Calculated properties

cubic NbBaO₃ by LDA (VWN) -> mean density of states in a window of roughly ±0.2 eV centred on EF 0.241 states/eV per atom
ordered Sn₀.₂Ge₀.₈ [R3m, rhombohedral], -1.6% uniaxial strain along [0001] by r2SCAN -> wavenumber of the lowest-lying optical phonon at the Brillouin zone centre (negative if imaginary) 38.93 1/cm
intermetallic RhNiCu₂ [Pmm2, orthorhombic] by LDA (remark: doubtful) -> V/N 11 A^3/atom
barium aluminum bismuth antimonide (Ba₂Al₆BiSb) [Amm2, orthorhombic] by rMS-RPBEl (remark: doubtful: it includes the strain energy of another functional's geometry) -> ΔEf -0.2 eV/atom
ZnCd₃S₃Te [Pm, monoclinic], +1% biaxial strain in the (010) plane by HSE06 -> theoretical lowest direct bandgap 1.565 eV, strain energy 1.437 meV per atom, average in-plane normal stress (+ tensile, − compressive) 0.879 GPa
Zn₃Mg₂Se₄Te [R3m, rhombohedral], -2.4% uniaxial strain along [1-100] by SevenNet-l3i5 (machine-learned potential) (remark: without LO-TO splitting) -> ω_max(Γ) 300 1/cm
lanthanum nickel copper silicide (LaNiCuSi) [P6̄m2, hexagonal], on the lattice of SrNiCuSi by r2SCAN -> avg. NN distance rNN 2.544 angstrom, average La-site bond length (14 nearest neighbors) 3.338 angstrom
2H-elemental silicon, +0.5% uniaxial strain along [0001] by HSE12 -> V/N 20 A^3/atom; vs experiment: unstrained Si (Fd-3m): volume = 20.02 Å³/atom (298 K, diffraction)